Calculated properties

At the r2SCAN meta-GGA level, Mn3Fe3SiP2 (P-62m) shows a cell volume per atom of 11.7 Å³/atom. At the r2SCAN meta-GGA level, Cs2FeF6 (I4/mmm) shows a heat of formation of -2.73 eV/atom. According to DD-RSH-CAM with spin-orbit coupling, Tl2SnF6 (P-3m1) has a calculated band gap of 7.01 eV. In the lab, LuB2 (P6/mmm) shows a volume of 11.26 Å³/atom (diffraction). At the r2SCAN meta-GGA level, AlB2-type LuB2 shows a cell volume per atom of 11.1 Å³/atom.